First-principles data

compound, space group, system, functional, remark, result, observed
CoFe3Ni2, "C2/m, No. 12", +1% biaxial strain in the (001) plane, GGA-PBE, -, largest Ni–ligand distance in the first coordination shell 2.554 Å; out-of-plane strain ε⊥ for the (001) orientation -1.159 %, -
CSi2O6, C222, -, AM05, -, electron effective mass m* 0.55 m0, -
GeSc2Se2Te2, -, nanosheet, r²SCAN, doubtful, work function φ 5.20 eV, -
GaIn2S9Sb3, -, nanosheet, GGA-PBE, -, hole effective mass (harmonic mean over directions) 0.532 m0, -
AuCo2Sn, "P-6m2, No. 187", spins alternating (10-10) planes, GGA-PBEsol, -, average volume per atom 16.1 A^3/atom, -
O10SbTa3, "Pm, No. 6", -, MACE-MPA-0+D3(BJ) (machine-learned potential), doubtful, ΔEf -2.62 eV atom⁻¹, -
W2MoSi6, C2/m, +1% biaxial strain in the (010) plane, GGA-PBEsol, -, lowest optical phonon frequency at Γ (imaginary shown as negative) 127.0 cm^-1, -
B2FeMo, "I41md, No. 109", -, GGA-PBE, -, mass per unit volume 7.680 g/cm³; mean nearest-neighbour (NN) spacing 2.030 Å; cell parameter a 3.045 Å; unit-cell parameter c 16.18 Å; average nearest-neighbor distance at the 7-coordinate Fe site 2.250 Å, -
NbO8TaY2, "C2, No. 5", +2.25% biaxial strain in the (010) plane, GGA-PBE, -, average in-plane stress (σxx + σyy)/2 (tensile > 0) 6.614 GPa, -
Mo, Im-3m, -, SevenNet-0 (machine-learned potential), -, average volume per atom 15.9 A^3/atom, volume 15.57 Å³/atom (diffraction)
BGaP2, "P-4m2, No. 115", -, GW (G₀W₀@PBE), -, calculated minimum direct energy gap 1.058 eV, -
Ca3CdCl12Rb4, "Im-3m, No. 229", -, HSE06@PBE, -, calculated minimum direct energy gap 6.216 eV, -